formula & space group & case & functional & remark & result & lab value \\
\hline
wolframite-type MgWO4 & P2/c & Cu substituting for Mg, 1 in 4 & DD-RSH-CAM & doubtful & calculated widest gap in the density of states around E$_{F}$ 6.093 eV & undoped MgWO4 (wolframite, monoclinic, P2/c): band gap = 4.06 eV \\
OSb$_{2}$Sr$_{2}$Zn$_{2}$ & P6$_{3}$/mmc & V$_{\mathrm{Sr}}^{×}$ center (6-fold site), 42-atom supercell & r²SCAN+D3(BJ)-ATM & doubtful & calculated widest gap in the density of states around E$_{F}$ 0.748 eV & - \\
ZnS & P3m1 & Bi substituting for S (site 7 of 8), 1 in 24 & hybrid DFT (HSE06) & doubtful: a missing or small moment may come from starting with too little spin, or none & calculated widest gap in the density of states around E$_{F}$ 1.804 eV; M$_{tot}$ per cell 0.000 Bohr magnetons; largest on-site spin moment 0.000 Bohr magnetons & undoped ZnS (sphalerite, F-43m): band gap = 3.54 eV (298 K) \\
titanite-type CaGe2O5 & C2/c & Cu substituting for Ge (4-fold site), 1 in 8 & MS0 & - & calculated widest gap in the density of states around E$_{F}$ 1.858 eV; calculated HOMO-LUMO energy gap ΔE$_{HL}$ 0.968 eV & - \\
Cl$_{4}$H$_{2}$O$_{2}$Rb$_{2}$Se & Cmc2$_{1}$ & Li$_{\mathrm{i}}^{×}$ center, 44-atom supercell & DFT (LDA) & - & calculated widest gap in the density of states around E$_{F}$ 1.525 eV; calculated HOMO-LUMO energy gap ΔE$_{HL}$ 0.495 eV & - \\
InN$_{4}$ScY$_{2}$ & C2/m & V$_{\mathrm{Sc}}^{×}$ center (site 1 of 2), 32-atom supercell & DFT (LDA) & - & calculated widest gap in the density of states around E$_{F}$ 0.545 eV; calculated HOMO-LUMO energy gap ΔE$_{HL}$ 0.000 eV & - \\
GaInN$_{3}$Sc & C2 & O$_{\mathrm{i}}^{×}$ center, 36-atom supercell & DFT (LDA) & - & calculated widest gap in the density of states around E$_{F}$ 1.901 eV; calculated HOMO-LUMO energy gap ΔE$_{HL}$ 1.901 eV & - \\
HgSTeZn & P$\bar{4}$m2 & - & hybrid DFT (HSE06) & - & calculated widest gap in the density of states around E$_{F}$ 0.758 eV; calculated HOMO-LUMO energy gap ΔE$_{HL}$ 0.758 eV & - \\
BiTeO4 & C2 & Se substituting for Bi (site 3 of 3), 1 in 4 & hybrid DFT (HSE06) & - & calculated widest gap in the density of states around E$_{F}$ 1.585 eV; calculated HOMO-LUMO energy gap ΔE$_{HL}$ 0.000 eV & - \\
Ga4TeSe3 & P21/m & - & rVV10 & - & calculated widest gap in the density of states around E$_{F}$ 0.212 eV; calculated HOMO-LUMO energy gap ΔE$_{HL}$ 0.212 eV & - \\
F$_{6}$IrNa$_{2}$ & P$\bar{3}$1m & - & DFT (r2SCAN) & - & calculated widest gap in the density of states around E$_{F}$ 2.380 eV; calculated HOMO-LUMO energy gap ΔE$_{HL}$ 0.455 eV & - \\
AgO$_{2}$Pt & C2/m & Ir$_{\mathrm{Pt}}$ center, 1/6 substitution & hybrid DFT (HSE06) & doubtful: the cell isn't fully relaxed & calculated widest gap in the density of states around E$_{F}$ 1.046 eV; calculated HOMO-LUMO energy gap ΔE$_{HL}$ 1.046 eV; M$_{tot}$ per cell 1 Bohr magnetons; largest on-site spin moment 0.493 Bohr magnetons & - \\
LaYO3 & P-6m2 & neutral Y vacancy, 45-atom cell & hybrid DFT (HSE06) & - & calculated widest gap in the density of states around E$_{F}$ 3.029 eV; calculated HOMO-LUMO energy gap ΔE$_{HL}$ 0.000 eV; M$_{tot}$ per cell 3 Bohr magnetons; largest on-site spin moment 0.223 Bohr magnetons & - \\
H$_{3}$LiO$_{2}$ & C2/m & P$_{\mathrm{O}}$ center (3-fold site), 1/16 substitution & r²SCAN+D3(BJ) & - & calculated widest gap in the density of states around E$_{F}$ 2.509 eV; calculated HOMO-LUMO energy gap ΔE$_{HL}$ 1.222 eV & - \\
SSe$_{3}$Sn$_{2}$ & Pmn2$_{1}$ & Se$_{\mathrm{S}}^{×}$ center, 24-atom supercell & sX-LDA & - & calculated widest gap in the density of states around E$_{F}$ 0.895 eV; calculated HOMO-LUMO energy gap ΔE$_{HL}$ 0.895 eV & - \\
AlIrLiTa & F$\bar{4}$3m & - & r²SCAN+rVV10 & - & calculated widest gap in the density of states around E$_{F}$ 0.665 eV; calculated HOMO-LUMO energy gap ΔE$_{HL}$ 0.665 eV & - \\
NiO$_{6}$SrTe & P312 & H$_{\mathrm{i}}^{×}$ center, 27-atom supercell & hybrid DFT (HSE06) & - & calculated widest gap in the density of states around E$_{F}$ 2.511 eV; calculated HOMO-LUMO energy gap ΔE$_{HL}$ 2.511 eV; M$_{tot}$ per cell 1 Bohr magnetons; largest on-site spin moment 0.888 Bohr magnetons & - \\
HgZn3S4 & Pm & Te substituting for S (site 5 of 8), 1 in 16 & DFT (r2SCAN) & - & calculated widest gap in the density of states around E$_{F}$ 1.143 eV; calculated HOMO-LUMO energy gap ΔE$_{HL}$ 1.143 eV & - \\
ilmenite-type O$_{3}$SnZn & R$\bar{3}$ & In$_{\mathrm{Zn}}$ center, 1/8 substitution & hybrid DFT (HSE06) & - & calculated widest gap in the density of states around E$_{F}$ 2.831 eV; calculated HOMO-LUMO energy gap ΔE$_{HL}$ 0.000 eV & undoped O3SnZn (R-3): optical gap = 3.7 eV (at an unstated temperature, by optical absorption) \\
Ba2SrUO6 & R-3 & - & r²SCANh & - & calculated widest gap in the density of states around E$_{F}$ 3.595 eV; calculated HOMO-LUMO energy gap ΔE$_{HL}$ 3.595 eV & - \\
O$_{7}$SbY$_{3}$ & Cmcm & Sc$_{\mathrm{Y}}$ center (8-fold site), 1/12 substitution & hybrid DFT (HSE06) & - & calculated widest gap in the density of states around E$_{F}$ 4.954 eV; calculated HOMO-LUMO energy gap ΔE$_{HL}$ 4.954 eV & - \\
As$_{3}$In$_{7}$NP$_{3}$ & Imm2 & As$_{\mathrm{P}}^{×}$ center (site 1 of 3), 28-atom supercell & hybrid DFT (HSE06) & - & calculated widest gap in the density of states around E$_{F}$ 0.502 eV; calculated HOMO-LUMO energy gap ΔE$_{HL}$ 0.502 eV & - \\
Al$_{4}$O$_{7}$Sr & C2/c & K$_{\mathrm{Sr}}$ center, 1/4 substitution & hybrid DFT (HSE06) & - & calculated widest gap in the density of states around E$_{F}$ 4.341 eV; calculated HOMO-LUMO energy gap ΔE$_{HL}$ 1.409 eV; M$_{tot}$ per cell 1 Bohr magnetons; largest on-site spin moment 0.503 Bohr magnetons & Al4O7Sr (C2/c): optical gap = 5.11 eV (powder, doped with 15% Dy3+, combustion synthesis, UV absorption) \\
Ge$_{3}$In$_{2}$N$_{8}$Zn$_{3}$ & Pm & As$_{\mathrm{N}}$ center (site 2 of 8), 1/16 substitution & hybrid DFT (HSE06) & - & calculated widest gap in the density of states around E$_{F}$ 1.124 eV; calculated HOMO-LUMO energy gap ΔE$_{HL}$ 1.124 eV & - \\
Li2CdGeS4 & Pmn21 & neutral Li-on-Ge antisite, 32-atom cell & DFT (r2SCAN) & doubtful & calculated widest gap in the density of states around E$_{F}$ 0.645 eV & undoped Li2CdGeS4 (Pmn21): optical gap = 3.15 eV (powder, direct, diffuse reflectance) \\
Ba$_{2}$MnO$_{6}$W & I4/mmm & Mo$_{\mathrm{W}}$ center, 1/4 substitution & hybrid DFT (HSE06) & not the ground state; doubtful: the result may owe much to the strain of another method's geometry & calculated widest gap in the density of states around E$_{F}$ 1.214 eV; calculated HOMO-LUMO energy gap ΔE$_{HL}$ 1.214 eV & - \\
Ag$_{3}$RbS$_{2}$ & C2/m & I$_{\mathrm{S}}$ center (site 2 of 2), 1/12 substitution & optB88-vdW & - & calculated widest gap in the density of states around E$_{F}$ 0.280 eV; calculated HOMO-LUMO energy gap ΔE$_{HL}$ 0.000 eV & - \\
CdHgTe$_{4}$Zn$_{2}$ & Cm & Al$_{\mathrm{Hg}}$ center, 1/4 substitution & r²SCAN+SOC & - & calculated widest gap in the density of states around E$_{F}$ 0.582 eV; calculated HOMO-LUMO energy gap ΔE$_{HL}$ 0.000 eV & - \\
LiZrNiIn & F-43m & - & mBJ & - & calculated widest gap in the density of states around E$_{F}$ 0.660 eV; calculated HOMO-LUMO energy gap ΔE$_{HL}$ 0.660 eV & - \\
CaClO$_{2}$Y & C2/m & Br$_{\mathrm{Cl}}$ center, 1/6 substitution & DFT-PBEsol & - & calculated widest gap in the density of states around E$_{F}$ 4.040 eV; calculated HOMO-LUMO energy gap ΔE$_{HL}$ 4.040 eV & - \\
Cl$_{6}$Fr$_{2}$NaTl & Fm$\bar{3}$m & Tl$_{\mathrm{Fr}}^{×}$ center, 40-atom supercell & hybrid DFT (HSE06) & doubtful & calculated widest gap in the density of states around E$_{F}$ 3.105 eV & - \\
SrCaHf2O6 & Imm2 & - & hybrid DFT (HSE06) & - & calculated widest gap in the density of states around E$_{F}$ 5.715 eV; calculated HOMO-LUMO energy gap ΔE$_{HL}$ 5.715 eV & - \\